Calculated properties

| Compound | Space group | Functional | Remark | Result | experimental value |
|---|---|---|---|---|---|
| Cd1 Cs1 In1 Te3 | C2/c | r2SCAN | - | atomic volume 41.5 Å3/atom | volume = 39.58 Å³/atom (293 K, diffraction) |
| O6 Rb1 Te2 Y1 | Pnma | HSE06, corrected for spin-orbit coupling | - | heat of formation -1.89 eV per atom | - |
| Al2 O4 Sr1 | P2₁ | B3LYP | - | heat of formation -3.45 eV per atom | formation enthalpy = -554.98 kcal/mol (298 K) |
| rutile ZnF2 | P42/mnm | HSEsol | - | computed direct gap E_g^dir 6.08 eV | band gap = 7.0 eV |
| SmAlO₃ perovskite | - | PBE+D3 | - | bulk modulus B_0 187 GPa | bulk modulus = 198 GPa (orthorhombic perovskite, Brillouin scattering) |
| hexagonal Na3Sb | P63/mmc | BEEF-vdW | - | atomic volume 29.9 Å3/atom | volume = 29.48 Å³/atom (diffraction) |
| Co2SiO4 | Pnma | r2SCAN0 | - | bulk modulus B_0 158 GPa | bulk modulus = 148.2 GPa (ultrasonic resonance) |
| Cs1 Te3 Tm1 Zn1 | Cmcm | r2SCANh | 4f levels left out | computed direct gap E_g^dir 2.28 eV | - |
| Au3 Ho1 | Pmmn | BLYP | - | heat of formation -0.80 eV per atom | - |
| I4 Se1 Tl6 | P4/mnc | LAK | - | heat of formation -0.77 eV per atom | formation enthalpy = -609.7 kJ/mol, or -0.5745 eV/atom (298 K, EMF) |
| Cs2 P2 Se6 Sn1 | P2₁/c | HSE06 | - | computed energy band gap 2.82 eV | band gap = 2.06 eV (monoclinic) |
| Mn1 O4 Pb2 | P4̄2₁c | r2SCAN0 | - | Mn spin magnetic moment m_s 2.62 μ_B | - |
| monoclinic CuO | - | optB86b-vdW | - | heat of formation -0.69 eV per atom | formation enthalpy = -0.8043 eV/atom (monoclinic, 298 K) |
| Ca1 N2 Zn2 | P3̄m1 | optB86b-vdW | - | heat of formation -0.55 eV per atom | - |
| B1 Li1 O3 Sr1 | P2₁/c | PBE0 | - | computed energy band gap 6.93 eV | B1 Li1 O3 Sr1 (P21/c): optical gap = 5.81 eV (powder, sol-gel phosphor host, Gd-doped samples studied, diffuse reflectance) |
| B4 Tb1 | P4/mbm | MS2 | - | elastic tensor component C33 460 GPa; elastic tensor component C44 117 GPa; elastic tensor component C66 142 GPa | - |